First-principles data

Calculations on tetragonal niobium monoarsenide (NbAs) in I41md with PET-OMAD-S (machine-learned potential) yield a bulk modulus of 155 GPa. Measurements on NbAs (I41md) find a bulk modulus of 179.6 GPa (tetragonal, powder, 300 K, high-pressure XRD). Calculations on tetragonal GaHg2AgSe4 in I-42m with PET-OMat-S+D3(BJ) (machine-learned potential) yield a bulk modulus of 52 GPa. Calculations on tetragonal Cd4HgSe5 in I-4 with PET-OMAD-S (machine-learned potential) yield a bulk modulus of 51 GPa. Calculations on orthorhombic NbTaB4 in Pmmm (m/n superlattice, m = 1, n = 1) with PET-MAD-S 1.6 (machine-learned potential) yield a bulk modulus of 219 GPa. With HSE06, we obtain for Ba2ScO3F in P4/nmm a bulk modulus of 90 GPa. Calculations on monoclinic Ti4Si3Ge in Cm with PBEsol yield a bulk modulus of 151 GPa. With MACE-MPA-0 (machine-learned potential), we obtain for cubic ZrHf3C in Pm-3m a bulk modulus of 121 GPa. With PET-OMat-S (machine-learned potential), we obtain for monoclinic PdCo4Mn in P2/m a bulk modulus of 269 GPa. With PBEsol, we obtain for Ba2Sr2InGa3Al4 in I4mm a bulk modulus of 35 GPa. With PET-MAD-S 1.6 (machine-learned potential), we obtain for orthorhombic Cd5S3SeTe in Imm2 a bulk modulus of 52 GPa. With PET-MAD-S 1.6+D3(BJ) (machine-learned potential), we obtain for tetragonal AlAgSiS4 in I-4 a bulk modulus of 44 GPa. Calculations on cubic lutetium orthoniobate (LuNbO4) in F-43m with WC yield a bulk modulus of 72 GPa.